Calculated properties

Crystal; Space group; Case; Functional; Result; measured
trigonal ordered Ge0.75Si0.25; P3m1; -; PBEsol; "lattice constant a 3.958 Å; lattice constant c 19.60 Å"; -
rhombohedral C (carbon); R-3m; substitutional B dopant (site 2 of 2), substituted fraction x = 1/64; r2SCAN+rVV10; "lattice constant a 2.461 Å; mean distance from the doped site to its 3 nearest neighbours 1.480 Å; change in volume per atom 0.936 %"; -
K2S; Fm-3m; -; r2SCAN; lattice constant a 7.409 Å; a = 7.406 Å (cubic)
InSb; P3m1; Al substituting for In, 1 in 18; PBEsol; "lattice constant a 4.586 Å; lattice constant c 7.554 Å; mean distance from the doped site to its 4 nearest neighbours 2.699 Å; change in volume per atom -0.959 %"; -
tetragonal CoRuSi4; P4/mmm; -; PBEsol; "lattice constant a 3.727 Å; lattice constant c 5.895 Å; density 5.523 g/cm³; mean distance to the nearest neighbour 2.322 Å; mean distance from Ru to its 8 nearest neighbours 2.462 Å"; -
AlSb (aluminum antimonide); -; slab cut parallel to the (110) plane, film thickness ~9 Å; r2SCAN; "lattice constant a 4.372 Å; lattice constant b 6.183 Å; mean distance to the nearest neighbour 2.658 Å; height between the outermost atoms 7.112 Å"; -
hP12-WB2; P63/mmc; -; PBEsol; "lattice constant a 3.000 Å; lattice constant c 13.95 Å"; a = 2.983, c = 13.879 Å (hexagonal)
rhombohedral Na2Ta4O11; R-3c; Ag incorporated on the Na sublattice, substituted fraction x = 1/4; r2SCAN; "lattice constant a 6.222 Å; lattice constant c 36.80 Å; mean distance from the doped site to its 7 nearest neighbours 2.644 Å; change in volume per atom 0.185 %"; -
orthorhombic TiTa2MoSi8; Pmm2; -; PBE; "lattice constant a 3.539 Å; lattice constant b 3.569 Å; lattice constant c 13.99 Å; density 6.864 g/cm³; mean distance to the nearest neighbour 2.516 Å; mean distance from Ta to its 8 nearest neighbours 2.651 Å"; -
monoclinic Pt3S2Se4; C2/m; -; PBE+D3(BJ); "lattice constant a 6.419 Å; lattice constant b 11.12 Å; lattice constant c 4.809 Å; density 9.343 g/cm³; mean distance to the nearest neighbour 2.457 Å; β of the conventional cell 90.31 °"; -
CsCaI2Br; Pmmm; -; PBEsol; "lattice constant a 4.471 Å; lattice constant b 5.550 Å; lattice constant c 8.246 Å"; -
orthorhombic HfSn2GeO8; Imm2; Bi incorporated on the Sn sublattice (site 2 of 2), with 25% bismuth; PBE; "lattice constant a 6.798 Å; lattice constant b 6.772 Å; lattice constant c 6.418 Å; mean distance from the doped site to its 6 nearest neighbours 2.206 Å; change in volume per atom 3.134 %"; -
tetragonal Ni2MnGa; I4/mmm; -; PBEsol; "lattice constant a 3.731 Å; lattice constant c 6.663 Å; density 8.667 g/cm³; mean distance to the nearest neighbour 2.501 Å; shortest distance between two atoms 2.501 Å"; "a = 3.852, c = 6.58 Å (non-modulated tetragonal martensite); Ni2MnGa (L2_1, Fm-3m): density 8.14 g/cm³ (powder, 295 K, X-ray density from cell with a = 5.825 A, X-ray diffraction)"
In2Al3P2As3; R3m; -; LDA; "lattice constant a 4.036 Å; lattice constant c 49.52 Å; density 4.260 g/cm³; mean distance to the nearest neighbour 2.439 Å; shortest distance between two atoms 2.358 Å"; -
hexagonal TaW3Se8; P-6m2; P incorporated on the Se sublattice (site 2 of 4), with 12.5% phosphorus; PBE+D3(BJ); "lattice constant a 3.314 Å; lattice constant c 25.07 Å; mean distance from the doped site to its 3 nearest neighbours 2.415 Å; change in volume per atom -1.742 %"; -
rhombohedral Al7Te10; R32; Zn incorporated on the Al sublattice (site 3 of 3), substituted fraction x = 1/14; PBEsol; "lattice constant a 14.41 Å; lattice constant c 17.78 Å; mean distance from the doped site to its 4 nearest neighbours 2.609 Å; change in volume per atom -0.267 %"; -
orthorhombic IrAgSi2; Pmn21; Co incorporated on the Ir sublattice, with 25% cobalt; PBEsol; "lattice constant a 3.526 Å; lattice constant b 5.549 Å; lattice constant c 6.040 Å; mean distance from the doped site to its 10 nearest neighbours 2.602 Å; change in volume per atom -2.255 %"; -
AlN (aluminum nitride); -; C incorporated on the N sublattice, +2.4% biaxial strain in the (0001) plane, 1/24 doping; PBEsol; "lattice constant a 3.189 Å; lattice constant c 4.907 Å; mean distance from the doped site to its 4 nearest neighbours 1.976 Å; change in volume per atom 0.035 %"; -
TiSi (titanium monosilicide); -; slab cut parallel to the (001) plane, film thickness ~10 Å; PBEsol; "lattice constant a 3.625 Å; lattice constant b 6.461 Å; mean distance to the nearest neighbour 2.450 Å; height between the outermost atoms 9.107 Å"; -
monoclinic FePS3 (iron phosphorus trisulfide); C2/m; -; rev-vdW-DF2; "lattice constant a 5.831 Å; lattice constant b 10.15 Å; lattice constant c 6.566 Å; β of the conventional cell 107.1 °"; a = 5.947, b = 10.3, c = 6.722 Å (monoclinic C2/m layered, diffraction, on the paper's own axes)
α2-Au3Zn; -; -; PBE; "lattice constant a 16.94 Å; lattice constant b 5.691 Å; lattice constant c 5.677 Å"; a = 16.65, b = 5.585, c = 5.594 Å (diffraction, on the paper's own axes)
hexagonal MoN (molybdenum mononitride); P63/mmc; O incorporated on the N sublattice, with 6.25% oxygen; PBE; "lattice constant a 2.858 Å; lattice constant c 11.44 Å; mean distance from the doped site to its 6 nearest neighbours 2.237 Å; change in volume per atom 0.387 %"; -
monoclinic LiBiTi2O6; Pm; -; PBE; "lattice constant a 3.720 Å; lattice constant b 7.588 Å; lattice constant c 4.876 Å"; -
orthorhombic Ti8CN3; Cmmm; -; PBEsol; "lattice constant a 6.956 Å; lattice constant b 6.961 Å; lattice constant c 6.063 Å; density 4.943 g/cm³; mean distance to the nearest neighbour 2.063 Å; shortest distance between two atoms 2.056 Å"; -
rhombohedral GeSb2Se2Te2; R3m; -; r2SCAN+rVV10; "lattice constant a 4.125 Å; lattice constant c 40.56 Å"; -
trigonal ordered GaTe0.5Se0.375S0.125; P3m1; -; r2SCAN+D3(BJ); "lattice constant a 3.900 Å; lattice constant c 32.73 Å"; -
Zn2SSe; P63mc; -; PBE; "lattice constant a 3.953 Å; lattice constant c 12.95 Å"; -
Sn4GeSeTe4; R3m; Sb substituting for Te (site 3 of 4), 25% Sb; PBEsol; "lattice constant a 4.283 Å; lattice constant c 53.40 Å; mean distance from the doped site to its 6 nearest neighbours 3.011 Å; change in volume per atom -2.980 %"; -
orthorhombic CoNiF4; Cmmm; -; PBE; "lattice constant a 6.676 Å; lattice constant b 6.692 Å; lattice constant c 3.147 Å"; -
tetragonal WCrO6; P4/n; -; rev-vdW-DF2; "lattice constant a 4.947 Å; lattice constant c 8.413 Å; density 5.352 g/cm³; mean distance to the nearest neighbour 1.729 Å; mean spacing of the layers 8.413 Å"; -
rhombohedral CsKSBr3I3; R3m; Ba incorporated on the Cs sublattice, substituted fraction x = 1/4; PBEsol; "lattice constant a 7.554 Å; lattice constant c 18.60 Å; mean distance from the doped site to its 12 nearest neighbours 3.648 Å; change in volume per atom -3.312 %"; -
monoclinic TaWMoP3; Cm; -; PBEsol; "lattice constant a 8.557 Å; lattice constant b 3.234 Å; lattice constant c 6.476 Å; β of the conventional cell 101.2 °"; -